[LMBJ] HgMg2S4Zn [P3m1]: hole effective mass (harmonic mean over directions) = 0.653 m_0
[evGW0@r²SCAN] BSe (boron monoselenide) [R-3m], (0001) biaxial strain, ε = -0.8% (remark: doubtful: the cell may not be fully relaxed): calculated minimum direct band gap = 4.306 eV
[r2SCAN meta-GGA] BaGe2NiSn [I4mm]: ΔEf = -0.43 eV/atom
[HSE06 hybrid DFT] Ag2SrZn2Zr [P-3m1]: ΔEf = -0.17 eV/atom
[DFT (PBEsol)] Zn3PCl2I [Pm]: lowest q = 0 optical phonon frequency ν_opt (minus sign if imaginary) = 45.06 cm^-1, average ε∞ = 5.052, mean long-wavelength refractive index = 2.248
[PBEsol+D3(BJ)] BrI4Na5 [I4/mmm]: average volume per atom = 29.6 Å³ per atom
[DFT-LDA] A15 Nb3Os [Pm-3n]: average volume per atom = 16.4 Å³ per atom; vs observed: volume 16.93 Å³/atom (diffraction)
[HSEsol] PbV2O6 [C2/m] (remark: without LO-TO splitting): highest Γ-point phonon frequency = 1034 cm^-1
[r2SCAN meta-GGA] La4Se3SPo2 [Cm]: B0 = 50 GPa
[r2SCAN meta-GGA] AgSb3Sn2 [Cc]: calculated Eg = 0.00 eV
[HSE06+BSE] RbN3 (rubidium azide) [I4/mcm], in the CsN3 lattice: Eb (lowest direct exciton) = 3.193 eV, photon energy of the first optically allowed exciton resonance = 4.258 eV
[r2SCAN meta-GGA] BaZrO3 (barium zirconium oxide) [I4/mcm], strained +3% in shear between [110] and [001]: mean NN distance = 2.263 Å, minimum distance from Zr to its nearest neighbors = 2.104 Å, distance from zirconium to the furthest atom in its first coordination sphere = 2.105 Å
[PBEsol+D3(BJ)] HgMg2O6Zn3 [P3m1]: ΔEf = -1.72 eV/atom
[r²SCAN+rVV10] Cd4SSe3 [Cm]: calculated minimum direct band gap = 1.107 eV
[BLYP] CuIrMo6 [Pm-3] (remark: doubtful: it includes the strain energy of another functional's geometry): ΔEf = 0.08 eV/atom
[r2SCAN meta-GGA] Mg3Hf4Zr2N3 [P-1]: density of electronic states g(E) within roughly 0.4 eV on either side of the Fermi level = 0.510 states/eV per atom, ω_max(Γ) of the simulation cell = 520.4 cm^-1
[BEEF-vdW] CuHfSc2 [P4/mmm], ε_[001] = +0.5%, uniaxial: density of electronic states g(E) within roughly 0.2 eV on either side of the Fermi level = 1.110 states/eV per atom, Fermi-surface average of vF = 2.572 10⁵ m/s, strain energy = 0.113 meV atom⁻¹, uniaxial stress σ (positive in tension) = 0.380 GPa
[HSE06 hybrid DFT] CuGaHg2SSeTe2 [P1]: calculated Eg = 0.68 eV
[r2SCAN meta-GGA] CsF4TlZn [I4mm] (remark: without LO-TO splitting): highest Γ-point phonon frequency = 403 cm^-1
[DFT (PBEsol)] AcNa2Se4Y [P2/m]: εs = 15.3
[DFT (PBEsol)] AgAlSe4Sn [I-4]: ΔEf = -0.47 eV/atom
[DFT (PBEsol)] HfN6Ti4Zr [P4/mmm]: bulk resistivity at room temperature = 24.5 micro-ohm cm
[MACE-MPA-0 (machine-learned potential)] Pb5SSe2Te2 [R3m]: modulus of rigidity (Hill average) = 21.45 GPa, modulus of elasticity (Hill average) = 54.99 GPa, elastic modulus C11 = 68.87 GPa, elastic modulus C12 = 24.52 GPa, elastic modulus C13 = 32.80 GPa, elastic modulus C33 = 60.58 GPa
[mBJ] CaO4Zn3 [R3m]: hole effective mass (harmonic mean over directions) = 1.492 m_0